{"compound": "Y₂TiPt₃Al₄", "space_group": "P4̄m2", "method": "r2SCAN", "cell volume per atom [Å³/atom]": 18.6}
{"compound": "CaRhP", "space_group": "P21/c", "method": "r2SCAN", "cell volume per atom [Å³/atom]": 19.2}
{"compound": "Tl₂AgCu₂F₇", "space_group": "I4/mmm", "method": "r²SCAN+U", "cell volume per atom [Å³/atom]": 15.0}
{"compound": "Nb₃O₇F", "space_group": "Pnma", "method": "r2SCAN", "cell volume per atom [Å³/atom]": 14.1}
{"compound": "YSc₅Ga₃", "space_group": "P6₃/mcm", "method": "r2SCAN", "cell volume per atom [Å³/atom]": 21.2}
{"compound": "KTl₂Sc₃F₁₂", "space_group": "R3̄m", "method": "r2SCAN", "cell volume per atom [Å³/atom]": 17.3}
{"compound": "K₂WCl₂F₄", "space_group": "C2/m", "method": "r²SCAN+U", "cell volume per atom [Å³/atom]": 19.9}
{"compound": "Sr₂NiPd₄Sb₃", "space_group": "P4̄m2", "method": "r2SCAN", "cell volume per atom [Å³/atom]": 22.0}
{"compound": "TaRu₂Pt", "space_group": "P4/mmm", "method": "r2SCAN", "cell volume per atom [Å³/atom]": 14.8}
{"compound": "GdScSi", "space_group": "I4/mmm", "method": "r2SCAN", "cell volume per atom [Å³/atom]": 23.2}
{"compound": "Rb₂ScTe₃O₁₂", "space_group": "R3̄m", "method": "r2SCAN", "cell volume per atom [Å³/atom]": 15.2}
{"compound": "CsTmCoS3", "space_group": "Cmcm", "method": "r²SCAN+rVV10", "cell volume per atom [Å³/atom]": 25.6}
{"compound": "Cr₄Ga", "space_group": "I4/m", "method": "r2SCAN", "cell volume per atom [Å³/atom]": 13.3}
{"compound": "NaScPuBr₆", "space_group": "P3̄1c", "method": "r²SCAN+rVV10", "cell volume per atom [Å³/atom]": 31.0}
{"compound": "As₅Te₇At", "space_group": "Cm", "method": "r²SCAN+rVV10", "cell volume per atom [Å³/atom]": 30.4}
{"compound": "RbCdBrCl₂", "space_group": "P4/mmm", "method": "r²SCAN+rVV10", "cell volume per atom [Å³/atom]": 29.3}
{"compound": "Hf3Zr3MnSb2", "space_group": "P-62m", "method": "r2SCAN", "cell volume per atom [Å³/atom]": 21.4}
{"compound": "C₁₀H₈Br₂Cl₂CuN₂", "space_group": "P2₁/c", "method": "r²SCAN+rVV10", "cell volume per atom [Å³/atom]": 12.8}
{"compound": "LaIrF₆", "space_group": "Fm3̄m", "method": "r2SCAN", "cell volume per atom [Å³/atom]": 20.2}
{"compound": "HfCuIn", "space_group": "P63mc", "method": "r2SCAN", "cell volume per atom [Å³/atom]": 18.6}
{"compound": "Sc2CoGa", "space_group": "Fm-3m", "method": "r2SCAN", "cell volume per atom [Å³/atom]": 17.4}
{"compound": "MgZrIn2", "space_group": "I4/mmm", "method": "r2SCAN", "cell volume per atom [Å³/atom]": 22.0}
{"compound": "K₅Na₃I₈", "space_group": "R3̄m", "method": "r²SCAN+rVV10", "cell volume per atom [Å³/atom]": 39.0}
{"compound": "Tl₂PtI₅", "space_group": "Fmmm", "method": "r²SCAN+rVV10", "cell volume per atom [Å³/atom]": 39.2}
{"compound": "RbZnUTe₃", "space_group": "P2₁/m", "method": "r²SCAN+rVV10", "cell volume per atom [Å³/atom]": 36.5}
{"compound": "BaAg2Al5", "space_group": "Immm", "method": "r2SCAN", "cell volume per atom [Å³/atom]": 20.7}
{"compound": "BaZr4(AsO4)6", "space_group": "R-3", "method": "r2SCAN", "cell volume per atom [Å³/atom]": 16.3}
{"compound": "iron digermanide", "space_group": "C2/m", "method": "r2SCAN", "cell volume per atom [Å³/atom]": 14.7}
{"compound": "Zr₂Fe₂RhIrAl₂", "space_group": "P4̄m2", "method": "r2SCAN", "cell volume per atom [Å³/atom]": 14.7}
{"compound": "gamma-potassium carbonate", "method": "r2SCAN", "cell volume per atom [Å³/atom]": 15.5, "measured": "volume = 15.66 Å³/atom (diffraction)"}
{"compound": "Ti4Mo2Zn3C3", "space_group": "C2/c", "method": "r2SCAN", "cell volume per atom [Å³/atom]": 13.4}
{"compound": "SrMgAl", "space_group": "C2/m", "method": "r2SCAN", "cell volume per atom [Å³/atom]": 29.0}